First-principles data

Experimentally, Ni2SiO4 (Pnma) has an ordered moment of 2.08 μB (for Ni, the larger of two sites' moments, at 2 K, by neutron diffraction, on a powder). r2SCANh predicts that Ni₂SiO₄ spinel (-1% [111] uniaxial strain) has a largest spin moment on one atom of 1.704 μB.